GGA-PBE predicts that TiTaC₂ in R3̄m, No. 166 (biaxially strained by +1% in the (0001) plane) has a DOS near EF (about ±0.2 eV) of 0.297 states/eV per atom and a mean carrier speed at the Fermi energy of 6.658 10⁵ m/s.
r²SCAN predicts that h-TiAl₂ has a DOS near EF (about ±0.2 eV) of 0.407 states/eV per atom.
PW91 predicts that AlB2-type molybdenum diboride has a DOS near EF (about ±0.2 eV) of 0.492 states/eV per atom and a mean carrier speed at the Fermi energy of 6.479 10⁵ m/s.
GGA-PBE predicts that PdNi₃GeSi₃ in Pm, No. 6 (P = 8 GPa) has a DOS near EF (about ±0.2 eV) of 0.315 states/eV per atom.
WC predicts that Ti₃WSi₄ in Pmmm, No. 47 has a DOS near EF (about ±0.2 eV) of 0.585 states/eV per atom.
revPBE predicts that TiAgAl₂ in P4/mmm, No. 123 (P = 3 GPa) has a DOS near EF (about ±0.2 eV) of 0.485 states/eV per atom and a mean carrier speed at the Fermi energy of 4.555 10⁵ m/s.
PBE+rVV10L predicts that IrWO₅ in Amm2, No. 38 has a DOS near EF (about ±0.2 eV) of 0.244 states/eV per atom.
r²SCAN+SOC gives NiAs-type molybdenum mononitride in P6₃/mmc, No. 194 a DOS near EF (about ±0.2 eV) of 0.837 states/eV per atom and a mean carrier speed at the Fermi energy of 3.473 10⁵ m/s.
GGA-PBE predicts that TaPt₂Se₄Te₂ in C2/m, No. 12 (using the VPt₂Se₄Te₂ cell parameters) has a DOS near EF (about ±0.2 eV) of 0.680 states/eV per atom.
GGA-PBE gives In₅NAs₄ in R3m, No. 160 (under +6.75% shear between [0001] and [11̄00]) a DOS near EF (about ±0.2 eV) of 0.098 states/eV per atom, an E_strain of 7.757 meV atom⁻¹ and a shearing stress of 1.343 GPa.
r²SCAN predicts that PtAu in P-6m2 (+0.75% biaxial strain in the (0001) plane) (remark: doubtful) has a DOS near EF (about ±0.2 eV) of 0.479 states/eV per atom.
r²SCAN predicts that NiPd2Zn in P4/mmm (on the lattice of NiCu2Zn) has a DOS near EF (about ±0.2 eV) of 0.634 states/eV per atom, a mean carrier speed at the Fermi energy of 4.323 10⁵ m/s, a DOS spin polarization near EF of -35.60 % and a largest local magnetic moment (spin contribution) of 0.608 μB.
MS2 predicts that Ge2Ga2Se5 in P-3m1 has a DOS near EF (about ±0.2 eV) of 0.161 states/eV per atom.
As measured, Ru (hcp, P63/mmc) has a shear modulus of 170 GPa (298 K, annealed) and a Young's modulus of 431.49 GPa. DFT-LDA gives Ru in Fm-3m a DOS near EF (about ±0.2 eV) of 1.023 states/eV per atom, a mean carrier speed at the Fermi energy of 7.127 10⁵ m/s, a Voigt–Reuss–Hill shear modulus of 215.4 GPa, an isotropic Young's modulus in the Voigt–Reuss–Hill (VRH) scheme of 539.6 GPa, a C11 of 552.5 GPa and a C12 of 268.2 GPa.
PW91 gives HfZrCN in P3m1, No. 156 (uniaxial strain ε = +2.4% along [11̄00]) a DOS near EF (about ±0.2 eV) of 0.326 states/eV per atom and a mean carrier speed at the Fermi energy of 4.963 10⁵ m/s.
GGA-PBEsol gives Au₄SrP₂ in R3̄m, No. 166 a DOS near EF (about ±0.2 eV) of 0.224 states/eV per atom.
r²SCAN gives AgCd in P4/mmm, No. 123 (remark: doubtful: it relaxed to a cell whose proportions differ from the given one's by over 8%) a DOS near EF (about ±0.2 eV) of 0.246 states/eV per atom and a mean carrier speed at the Fermi energy of 15.11 10⁵ m/s.
WC gives Ag₂NiSn in Pmmn, No. 59 (P = 20 GPa) a DOS near EF (about ±0.2 eV) of 0.359 states/eV per atom.
WC predicts that CaCu5-type lanthanum pentanickel (biaxially strained by +1.6% in the (0001) plane) has a DOS near EF (about ±0.2 eV) of 1.115 states/eV per atom, a DOS spin polarization near EF of -15.64 % and a largest local magnetic moment (spin contribution) of 0.256 μB.
PW91 predicts that ZnCu in P4mm (on the lattice of MgCu) (remark: doubtful) has a DOS near EF (about ±0.2 eV) of 0.296 states/eV per atom.
Experimentally, LuFe2 (C15 cubic Laves, Fd-3m) has an ordered moment of 1.7 μB (for Fe, neutron diffraction). LDA (VWN) gives C15 LuFe₂ (FM ordering) a DOS near EF (about ±0.2 eV) of 0.955 states/eV per atom, a DOS spin polarization near EF of 17.00 % and a largest local magnetic moment (spin contribution) of 1.683 μB.
r²SCAN predicts that RuNbO₄ in Cmmm, No. 65 (P = 5 GPa) has a DOS near EF (about ±0.2 eV) of 0.541 states/eV per atom, a DOS spin polarization near EF of -73.00 % and a largest local magnetic moment (spin contribution) of 0.894 μB.
DFT-LDA gives Sn₃Si₅ in R3m, No. 160 (biaxially strained by +2.4% in the (0001) plane) a DOS near EF (about ±0.2 eV) of 0.037 states/eV per atom and a mean in-plane stress σ∥ (positive = tensile) of 3.442 GPa.
GGA-PBEsol gives NiAg₂Cu₄ in I4mm, No. 107 (P = 16 GPa) a DOS near EF (about ±0.2 eV) of 0.325 states/eV per atom.
DFT-LDA gives YBi (yttrium bismuthide) in Fm3̄m, No. 225 (using the YSb cell parameters) a DOS near EF (about ±0.2 eV) of 0.145 states/eV per atom.
GGA-PBEsol gives a two-dimensional structure of FeTe (iron telluride) (remark: doubtful) a DOS near EF (about ±0.2 eV) of 0.586 states/eV per atom and a DOS spin polarization near EF of 51.62 %.
GGA-PBEsol predicts that TaNb₂C₃ in Immm, No. 71 has a DOS near EF (about ±0.2 eV) of 0.329 states/eV per atom.
GGA-PBEsol gives Ni₄GeSi₃ in Pm, No. 6 (under +0.75% shear between [100] and [001]) a DOS near EF (about ±0.2 eV) of 0.301 states/eV per atom.
GGA-PBEsol gives AlNbRu₆ in P4/mmm, No. 123 a DOS near EF (about ±0.2 eV) of 1.282 states/eV per atom.
TPSS gives Ni₂Ge (dinickel germanide) in P6₃/mmc, No. 194 a DOS near EF (about ±0.2 eV) of 0.591 states/eV per atom.
WC predicts that Ge5Sn in R32 has a DOS near EF (about ±0.2 eV) of 0.501 states/eV per atom.
optB86b-vdW predicts that NaCl-type tin monophosphide has a DOS near EF (about ±0.2 eV) of 0.340 states/eV per atom and a mean carrier speed at the Fermi energy of 13.23 10⁵ m/s.